MACE-MPA-0 (machine-learned potential) gives cubic ZnCoRuHf in F-43m, cubic a formation energy from the elements of -0.33 eV/atom.
DFT-PBEsol gives orthorhombic GaIrRuCa<sub>2</sub>Si in Pmm2, orthorhombic a formation energy from the elements of -0.63 eV/atom.
DFT-PBEsol gives tetragonal LaMg<sub>4</sub>Si<sub>3</sub> in P4/mmm, tetragonal a formation energy from the elements of -0.34 eV/atom.
r²SCAN+D3(BJ) gives Bi2Sb2SSeTe4 in Cm a formation energy from the elements of -0.24 eV/atom.
WC gives rhombohedral Cd<sub>3</sub>SrC<sub>4</sub>N<sub>8</sub> in R-3m, rhombohedral (remark: doubtful: it includes the strain energy of another functional's geometry) a formation energy from the elements of -0.21 eV/atom.
optPBE-vdW predicts that tetragonal dihafnium nitride (Hf<sub>2</sub>N) in I4<sub>1</sub>/amd, tetragonal has a formation energy from the elements of -1.29 eV/atom.
PET-OMat-S (machine-learned potential) gives SnGeS4 in P-42c a formation energy from the elements of -0.32 eV/atom.
r²SCAN+D4 gives monoclinic bismuth indate (BiInO<sub>3</sub>) in Cm, monoclinic a formation energy from the elements of -1.54 eV/atom.
DFT-PBEsol predicts that cubic MnZrCa<sub>2</sub>O<sub>6</sub> in Fm-3m, cubic (remark: not the ground state) has a formation energy from the elements of -2.80 eV/atom.
DFT (LDA) predicts that monoclinic WNbTiN<sub>3</sub> in Cm, monoclinic (remark: doubtful: it includes the strain energy of another functional's geometry) has a formation energy from the elements of -1.72 eV/atom.
AM05 predicts that rhombohedral Ga<sub>4</sub>P<sub>3</sub>Sb in R3m, rhombohedral (remark: doubtful: it includes the strain energy of another functional's geometry) has a formation energy from the elements of -0.28 eV/atom.
DFT-HSE06 gives CdGa4P4Se in R3m a formation energy from the elements of -0.52 eV/atom.
mBEEF gives LiLa2O3H in Immm (remark: doubtful: it includes the strain energy of another functional's geometry) a formation energy from the elements of -2.81 eV/atom.
DFT-r2SCAN predicts that cubic GaCu<sub>2</sub>Ti in F-43m, cubic has a formation energy from the elements of -0.21 eV/atom.
Experiment gives HfSiO4 (I41/amd) a formation enthalpy of -2050 kJ/mol (powder, 298 K, drop solution calorimetry). DFT-r2SCAN gives tetragonal hafnium(IV) silicate (HfSiO<sub>4</sub>) in P4/nbm, tetragonal (remark: doubtful: two programs disagree under PBEsol) a formation energy from the elements of -3.31 eV/atom.
DFT-PBEsol gives cubic MoMgSrBaO<sub>6</sub> in F-43m, cubic a formation energy from the elements of -2.73 eV/atom.
DFT-HSE06 gives ZrMo4 in R-3m a formation energy from the elements of 0.00 eV/atom.
MACE-MPA-0 (machine-learned potential) predicts that hexagonal AlHgSe in P-6m2, hexagonal has a formation energy from the elements of -0.45 eV/atom.
mBEEF gives Cd3Hg3Se2Te4 in Cm (remark: doubtful: it includes the strain energy of another functional's geometry) a formation energy from the elements of -0.41 eV/atom.
DFT-PBEsol predicts that cubic Fe<sub>4</sub>NiCo<sub>3</sub> in Im-3m, cubic has a formation energy from the elements of 0.01 eV/atom.
DFT-PBEsol predicts that Ge3Sn5 in R3m has a formation energy from the elements of 0.08 eV/atom.
MACE-MPA-0 (machine-learned potential) predicts that hexagonal In<sub>3</sub>Co<sub>2</sub>Ti<sub>3</sub> in P-62m, hexagonal has a formation energy from the elements of -0.27 eV/atom.
DFT-r2SCAN gives cubic Nb<sub>3</sub>HfCN<sub>3</sub> in Pm-3m, cubic a formation energy from the elements of -1.27 eV/atom.
PET-OMAD-S (machine-learned potential) gives trigonal WTaSi<sub>2</sub>C<sub>4</sub> in P3m1, trigonal a formation energy from the elements of 0.11 eV/atom.
TM predicts that tetragonal GaNaSe<sub>2</sub> in I-42d, tetragonal has a formation energy from the elements of -0.86 eV/atom.
DFT-PBEsol predicts that TiCuAl in Immm has a formation energy from the elements of -0.29 eV/atom.
r²SCAN+rVV10 gives trigonal ReNbSSe<sub>3</sub> in P3m1, trigonal (remark: doubtful: it includes the strain energy of another functional's geometry) a formation energy from the elements of -0.67 eV/atom.
MS0 predicts that orthorhombic BiSc<sub>4</sub>Ag<sub>2</sub>AsSe<sub>4</sub> in C222, orthorhombic has a formation energy from the elements of -0.89 eV/atom.
DFT-r2SCAN predicts that CsRb2LiF4 in Imm2 has a formation energy from the elements of -2.84 eV/atom.
DFT-PBEsol predicts that monoclinic WSrCd<sub>2</sub>O<sub>6</sub> in C2/m, monoclinic has a formation energy from the elements of -1.92 eV/atom.
DFT (LDA) gives Mg3TlN in Pm-3m a formation energy from the elements of -0.51 eV/atom.
DFT-HSE06 predicts that trigonal GaIn<sub>2</sub>Te<sub>2</sub>Se in P-3m1, trigonal has a formation energy from the elements of -0.33 eV/atom.